Simulation summary

TaZrSTe<sub>3</sub> (P3m1, #156) by rVV10 => V/N 27 Å3/atom
SnGe<sub>2</sub>SiO<sub>8</sub> (Cmmm, #65) by rigid-ion Morse (force field) => V/N 10 Å3/atom
SnMoS<sub>2</sub>Se<sub>2</sub> (Pm, #6), external pressure of 4 GPa by BEEF-vdW => V/N 22 Å3/atom
Hf<sub>3</sub>ZrNi<sub>4</sub>Ga<sub>2</sub>Sb<sub>2</sub> (C2, #5), uniaxial strain ∥ [001]: +1.2% by HSE => V/N 18 Å3/atom
T-YNbO<sub>4</sub> by r²SCAN-L => V/N 12 Å3/atom; vs experiment: YNbO4 (C2/c): volume = 12.22 Å³/atom (diffraction)
C3H5AuClN (P21/m) by r²SCAN+D3(BJ) => V/N 12 Å3/atom
magnesium lanthanum arsenide Mg<sub>2</sub>LaAs<sub>2</sub> (P-3m1, #164) by PET-MAD-S 1.6 (machine-learned potential) => V/N 24 Å3/atom
Hf<sub>2</sub>Zr<sub>2</sub>Al<sub>3</sub> intermetallic (P6/mmm, #191), under biaxial strain of -1% in the (0001) plane by HSE => V/N 19 Å3/atom
V4Mo3Os2 (P-3m1), at 8 GPa by GGA-PBEsol => V/N 13 Å3/atom
ordered Al<sub>0.5</sub>Ga<sub>0.5</sub> (R-3m, #166) by r²SCAN => V/N 17 Å3/atom
indium silver cobalt antimonide In<sub>3</sub>Ag<sub>2</sub>Co<sub>2</sub>Sb<sub>3</sub> (P3m1, #156) by PET-OMAD-S (machine-learned potential) => V/N 21 Å3/atom
cadmium aluminum oxide CdAl<sub>2</sub>O<sub>4</sub> (P2<sub>1</sub>/m, #11), under biaxial strain of +1% in the (001) plane by r²SCAN => V/N 10 Å3/atom
MoCo<sub>2</sub>CuAl<sub>4</sub> intermetallic (R-3m, #166) by r²SCAN-L => V/N 13 Å3/atom
Fe<sub>5</sub>Co<sub>6</sub>Ga intermetallic (Cmmm, #65) by GGA-PBEsol => V/N 11 Å3/atom
ordered In<sub>0.5</sub>Ga<sub>0.5</sub>Te (I222, #23) by GGA-PBEsol => V/N 28 Å3/atom
barium zirconium selenide BaZrSe<sub>3</sub> (I4/mcm, #140) by PET-MAD-S 1.6 (machine-learned potential) => V/N 28 Å3/atom
ordered Ru<sub>2</sub>Si<sub>0.5</sub>Ge<sub>0.5</sub> (Pmn2<sub>1</sub>, #31) by PET-OMat-S (machine-learned potential) => V/N 14 Å3/atom
uranium arsenide UAs (P6<sub>3</sub>/mmc, #194) by r²SCAN => V/N 32 Å3/atom; vs experiment: UAs (Fm-3m): volume = 23.96 Å³/atom (diffraction)
AgCu2AsSe3S (Cm) by r²SCAN => V/N 22 Å3/atom
lanthanum nickel oxide LaNi<sub>7</sub>O<sub>12</sub> (Im-3, #204) by N12 (remark: doubtful) => V/N 9 Å3/atom
C<sub>4</sub>O<sub>2</sub>Se<sub>4</sub> (P2<sub>1</sub>/c, #14), under biaxial strain of +0.75% in the (010) plane by HSE06+D3 => V/N 21 Å3/atom
CuSbF<sub>6</sub> (Fm-3m, #225) by SevenNet-l3i5 (machine-learned potential) => V/N 17 Å3/atom
nickel hafnium silicide Ni<sub>2</sub>HfSi (Pmma, #51) by MACE-MPA-0 (machine-learned potential) => V/N 14 Å3/atom
Zr<sub>2</sub>W<sub>3</sub>Cr intermetallic (R-3m, #166) by PET-OMat-S (machine-learned potential) => V/N 18 Å3/atom
SnGe<sub>5</sub>Se<sub>5</sub>Te (P3m1, #156) by optB88-vdW => V/N 25 Å3/atom
Ge<sub>4</sub>Sn<sub>2</sub>STe<sub>5</sub> (P3m1, #156) by MACE-MPA-0 (machine-learned potential) => V/N 29 Å3/atom
Nb<sub>3</sub>Mo<sub>13</sub> intermetallic (Amm2, #38), external pressure of 10 GPa by HSE => V/N 15 Å3/atom
strontium lead tungsten oxide SrPbW<sub>2</sub>O<sub>8</sub> (I-4, #82) by HSE => V/N 15 Å3/atom
cubic Ti<sub>3</sub>Sb by GGA-PBEsol => V/N 17 Å3/atom; vs experiment: volume = 17.76 Å³/atom (diffraction)
tantalum oxide Ta<sub>3</sub>O<sub>8</sub> (Pmma, #51), uniaxial strain ∥ [010]: -0.75% by SevenNet-l3i5 (machine-learned potential) => V/N 14 Å3/atom; vs experiment: unstrained Ta3O8 (Pmma): volume = 13.02 Å³/atom (diffraction)
scandium bismuth nitride Sc<sub>3</sub>BiN (Pm-3m, #221) by r²SCAN => V/N 18 Å3/atom
pyrite-type IrO<sub>2</sub> by PET-OMat-S (machine-learned potential) => V/N 10 Å3/atom; vs experiment: IrO2 (P42/mnm): volume = 10.68 Å³/atom (diffraction)